Q: What does PBE+D3(BJ) give for trigonal ordered ReSe₁.₅Te₀.₅ (No. 156)?
A: The cell volume per atom is 20.4 Å^3/atom.

Q: What does HSE06@PBE give for monoclinic ordered Ga₀.₅Al₀.₅As (No. 8) (uniaxially strained by -0.75% along [100])?
A: The computed band-gap energy is 1.77 eV.

Task: estimate the WC result for monoclinic In₄BrClI₂ (No. 8) (under an applied pressure of 1.5 GPa).
Answer: cell volume per atom 30.2 Å^3/atom

Task: estimate the DFT-PBEsol result for β-Si3N4 (P63/m) (at 9 GPa).
Answer: static εr 8.1
Experiment gives Si3N4 (P63/m) at ambient pressure a static permittivity of 7.9 (ceramic, hot-pressed, at 10 GHz).

Q: What does DFT-PBE give for Co3Pd (C2/m)?
A: The D(E) averaged from about 0.2 eV below to about 0.2 eV above EF is 1.033 states/eV per atom, the mean magnitude of the group velocity on the Fermi surface is 2.973 10⁵ m/s, the electron spin polarization in an energy window around EF is -72.41 % and the maximum site-projected spin moment is 1.829 μB.

Q: What does HSE06@PBE give for hexagonal boron nitride (No. 187) ((0001) in-plane biaxial strain of +4.5%, no out-of-plane cell relaxation)?
A: The computed smallest valence-to-conduction band gap at the same k-point is 5.482 eV.
Experiment gives BN (hexagonal (h-BN), P63/mmc) a smallest direct gap of 6.4 eV (film, 300 K, photocurrent spectroscopy).

Q: What does DFT-PBEsol give for tetragonal perovskite lead titanium oxide?
A: The min. optical phonon freq. at Γ (imag. as negative) is 89.30 cm^-1, the mean high-frequency relative permittivity is 7.190, the n_avg (long-wavelength limit, mean over directions) is 2.682 and the linear birefringence (e-ray index minus o-ray index) is -0.111.
Experiment gives it an electronic permittivity of 7 (300 K) and a refractive index of 2.668 (ceramic, at 633 nm, 300 K, ellipsometry).

Q: What does DFT-PBEsol give for orthorhombic potassium thallium aluminum fluoride (KTlAl₂F₈) (No. 65) (biaxial ε∥ = -1%, (001) plane) (remark: doubtful)?
A: The hole effective mass mh* harmonically averaged over directions is 1.465 m_e.